DFT results

Task: estimate the HSE06 result for Hf3RhFe2Al3 in P-62m.
Answer: volume 15.8 Å³/atom

Task: estimate the GGA-PBEsol result for Zr5Ge3 in P63/mcm (at 6 GPa).
Answer: volume 18.5 Å³/atom

Q: What does r²SCAN give for Sr2ZrPbO6 in I4/m?
A: The volume is 14.3 Å³/atom.

Task: estimate the GGA-PBEsol result for Co8InSiAl6 in Fmmm (spins ferromagnetic).
Answer: volume 11.6 Å³/atom

Q: What does r²SCAN give for Zr2Co2Cu in Immm?
A: The volume is 15.2 Å³/atom.

Task: estimate the rVV10 result for CrIrTe in Cmcm (at 4 GPa).
Answer: volume 19.6 Å³/atom

Q: What does r²SCAN give for InAlSe2 in Cm?
A: The volume is 27.6 Å³/atom.

When BaGe2As2 (P42mc) is measured, the volume is 26.26 Å³/atom (diffraction).
Q: What does HSE06 give for BaGe2As2 in P42mc?
A: The volume is 26.7 Å³/atom.